DFT results

Crystal	Space group	Method	Volume [Å³/atom]	experiment
L10 NiPt	-	DFT-PBE	13.4	-
Sb3As	R3m, No. 160	PET-OMat-S (machine-learned potential)	29.5	-
InAl2As3	Imm2, No. 44	DFT-PBE	25.3	-
GaAl2N3	Cm	DFT-PBE	11.0	-
diamond cubic Si	-	DFT-r2SCAN	20.2	volume = 20.02 Å³/atom (diffraction)
ordered NbAs0.5P0.5	Imm2, No. 44	SevenNet-0 (machine-learned potential)	17.2	-
BaS2	C2/c	WC	28.6	volume = 29.04 Å³/atom (diffraction)
CrTaO4	Pmn21, No. 31	DFT-PBEsol	11.8	-
TiSnSi8C10	R3m, No. 160	GFN1-xTB (tight binding)	11.5	-
anatase-type SnO2	-	SevenNet-0+D3(BJ) (machine-learned potential)	14.0	SnO2 (P42/mnm): volume = 11.92 Å³/atom (diffraction)
In2GaSb3	Imm2, No. 44	DFT-PBEsol	32.3	-
Ta3NbSe16I2	F222, No. 22	MACE-MPA-0 (machine-learned potential)	28.9	-